Within SCAN, Li2ScBiS4(0 1 0) (C2/m) (7.6 Å film) is found to have an electron affinity χ of 3.28 eV.
Within PBE+D3(BJ), an ultrathin sheet of InAl2GaSe6 (Cm) (2 layers) (remark: doubtful) is found to have an electron affinity χ of 5.35 eV.
orthorhombic zinc monoarsenide(1 0 0) (8.6 Å film) was studied in PBE, where its electron affinity χ equals 4.22 eV.
The (001) surface of Ge2Si3 (C2/m) (5.3 Å film, hydrogen-capped) was studied in HSE06@PBE, where its electron affinity χ equals 2.88 eV.
scheelite-type PWO(0 0 1) (I41/a) (11.9 Å film) was studied in PBEsol, where its electron affinity χ equals 4.17 eV.
A sheet of Ge2SSe (P21/m) (2 layers) was studied in PW91, where its electron affinity χ equals 3.52 eV.
InGaAlAs3(11-20) (P3m1) (8.1 Å film) was studied in PBEsol, where its electron affinity χ equals 4.08 eV.
C2Si(11-20) (P3m1) (5.9 Å film) was studied in r²SCAN, where its electron affinity χ equals 4.62 eV.
Within PBE, SnSi5(0 1 0) (Imm2) (17.8 Å film, hydrogen-capped) is found to have an electron affinity χ of 3.73 eV.
Hg2MgSeTe2(1 0 0) (I-4m2) (4.6 Å film) was studied in PBE, where its electron affinity χ equals 4.15 eV.
wurtzite cadmium selenide(10-10) (18.6 Å film) was studied in HSE06@PBE, where its electron affinity χ equals 4.46 eV. Experimentally, CdSe (P63mc) has an electron affinity of 4.95 eV (approximate value).
Al3P2As(11-20) (P3m1) (7.8 Å film) was studied in PBE, where its electron affinity χ equals 4.35 eV.
Within PBE, the (010) surface of HfTiO4 (P21/m) (5.5 Å film) is found to have an electron affinity χ of 3.72 eV.
A (001) surface slab of potassium fluoride (about 14 Å thick, with Ag for the outermost K) was studied in LDA, where its electron affinity χ equals 5.06 eV.
lutetium trifluoride(10-10) (P-3m1) (13.4 Å film) was studied in PBE, where its electron affinity χ equals 2.01 eV.
Within PBE, the (11-20) surface of SnSi3 (P3m1) (8.0 Å film, hydrogen-capped) is found to have an electron affinity χ of 3.16 eV.
Within r²SCAN, LiSi2N3(1 1 0) (Cmc21) (4.6 Å film) is found to have an electron affinity χ of 1.61 eV.
Within PBE+D3(BJ), an ultrathin sheet of PTeAsSe2 (Cm) (1 layer) (remark: doubtful) is found to have an electron affinity χ of 4.37 eV.
Within PBEsol, zirconium dioxide(1 0 0) (P42/nmc) (5.4 Å film) is found to have an electron affinity χ of 2.16 eV. When ZrO2 (phase not stated) is measured, the electron affinity is 2.5 eV.
Within HSE06@PBE, an ultrathin sheet of PbSn3O4 (Amm2) (2 layers) (remark: doubtful) is found to have an electron affinity χ of 2.53 eV.
A sheet of 1T-PtSe2 (P-3m1) (2 layers) was studied in optB88-vdW, where its electron affinity χ equals 4.73 eV.
Within r²SCAN, scrutinyite-type stannic oxide(0 0 1) (7.9 Å film) is found to have an electron affinity χ of 6.39 eV. In the lab, SnO2 (P42/mnm) shows an electron affinity of 5 eV.
Within revPBE+D3(BJ), B3PAsSb(11-20) (P3m1) (6.8 Å film) is found to have an electron affinity χ of 4.64 eV.
Al2InGa3Sb6(0 1 0) (Cm) (6.6 Å film) was studied in r²SCAN, where its electron affinity χ equals 4.66 eV.
GaAl4P5(11-20) (R3m) (5.8 Å film) was studied in PBEsol+D3, where its electron affinity χ equals 5.10 eV.
Within rev-vdW-DF2, an ultrathin sheet of alpha-germanium monoselenide (Pnma) (1 layer) is found to have an electron affinity χ of 3.55 eV. Experiment gives GeSe (Pnma) an electron affinity of 4.27 eV (ionisation energy less the band gap).
The (100) surface of GaAlO3 (Pmn21) (9.2 Å film) was studied in PBE (remark: doubtful: the cells may differ in a second way, such as a distortion that only some of them made, so their differences needn't come from the stated change), where its electron affinity χ equals 4.24 eV.
scheelite-type NaO4I(0 0 1) (11.4 Å film) was studied in LDA, where its electron affinity χ equals 6.52 eV.
The (11-20) surface of InBNP (P3m1) (10.1 Å film) was studied in PBE, where its electron affinity χ equals 4.29 eV.
Within LDA, calcium zirconium oxide(11-20) (P3m1) (7.1 Å film) is found to have an electron affinity χ of 1.31 eV.
An ultrathin sheet of bismuth(III) telluride (R-3m) (2 layers) was studied in PBE+D3, where its electron affinity χ equals 4.42 eV. Measurements on Bi2Te3 (R-3m) find an electron affinity of 5.2 eV.
SnSi2(1 0 0) (I-4m2) (8.2 Å film, hydrogen-capped) was studied in PBE0@PBE, where its electron affinity χ equals 3.04 eV.